Calculated properties

crystal; space group; system; functional; remark; result; lab value
yavapaiite-type MoBaP₂O₈; -; +1.6% equibiaxial strain in (001), other strain components zero; PBEsol; -; net magnetic moment 0.2 μB per atom; -
BiCuSeO; P4/nmm; -3% biaxial strain in the (110) plane; r2SCAN; doubtful; mean electron effective mass 0.21 electron masses; -
O1-NiO2; P-3m1; +1.5% biaxial strain in the (0001) plane; GW (G₀W₀@PBE); -; calculated smallest direct gap 1.667 eV; -
lutetium orthotantalate; Pnc2; -; LDA; -; mean electron effective mass 1.27 electron masses; -
InGa4AlAs6; P3m1; -; PET-MAD-S 1.6 (machine-learned potential); -; bulk modulus 63 GPa; -
dihydrogen monoxide; P4₂nm; under uniaxial strain of +3.6% in the [001] direction; GW (G₀W₀@PBE); -; calculated band gap 8.9 eV; unstrained H2O (ice, P63/mmc): optical gap = 7.4 eV (ultraviolet absorption edge)
Ga₂Pt₂TaSc; Pmc2₁; -; r2SCAN+rVV10; -; density of states within about 0.4 eV of the Fermi level 0.590 states/eV per atom; -
KCaBr2I; Pmma; -; MACE-MPA-0 (machine-learned potential); -; volume 41 Å³ per atom; -
ordered HfS₁.₅Se₀.₅; P3m1; same cell size and shape as Mo₂S₃Se; PBE+D3(BJ); -; density of states within about 0.2 eV of the Fermi level 0.419 states/eV per atom; -
Rb2SeBr6; Fm-3m; on the lattice of K2SeBr6; HSE06@PBE; -; calculated smallest direct gap 2.986 eV; -
GeSi₂; P3m1; -; r2SCAN; -; calculated band gap 0.8 eV; -
CuSbS2; R3m; -; SevenNet-l3i5 (machine-learned potential); without LO-TO splitting; highest zone-center phonon frequency 277 cm⁻¹; CuSbS2 (orthorhombic chalcostibite, Pnma): highest zone-centre phonon = 332 cm⁻¹ (film, Raman spectroscopy)